Crystal	Symmetry	Functional	Remark	Formation energy [eV/atom]	observed
Ni3B	Pnma	MS2	-	-0.15	formation enthalpy -88.9 kJ/mol, or -0.23 eV/atom (orthorhombic, 298 K)
GaN	-	HSEsol	-	-0.67	formation enthalpy -130 kJ/mol, or -0.67 eV per atom (a quantity whose measured values have been debated)
Hg3AsS4Cl	P63mc	B3LYP	it relaxed far from the starting structure	-0.22	-
demicheleite-(Cl) (BiSCl)	-	GGA-PBEsol	-	-0.69	formation enthalpy -207.5 kJ/mol, or -0.7169 eV/atom (powder, 298 K, decomposition pressure measurements)
calcite-type GaBO3	-	HSE06+D3	-	-2.28	-
RbBiGeS4	P21/c	r²SCAN0	-	-0.77	-
Ba2GdInTe5	Cmc21	PBE+D3	-	-1.32	-
chalcopyrite CdSiAs2	-	LDA	-	-0.11	formation enthalpy -74.5 kJ/mol
Na2CdGe2S6	Cc	r²SCANh	-	-0.84	-
Cs2ZnGe3Te8	P212121	r²SCAN0	-	-0.56	-
Li2CdGeS4	Pmn21	BLYP	-	-0.94	-
tetragonal CsPb2Br5	I4/mcm	r²SCAN	-	-1.35	-
post-perovskite CaIrO3	-	r²SCAN, corrected for spin-orbit coupling	-	-1.92	-
Nb5Ga3	I4/mcm	HSE	-	-0.44	formation enthalpy -212 kJ/mol (powder, high-temperature direct synthesis calorimetry)
Ba3Sr2Ti5O15	C2/m	MS2	-	-3.26	-
rock salt HfN	Fm-3m	revTPSS	-	-1.83	formation enthalpy -374 kJ/mol (298 K)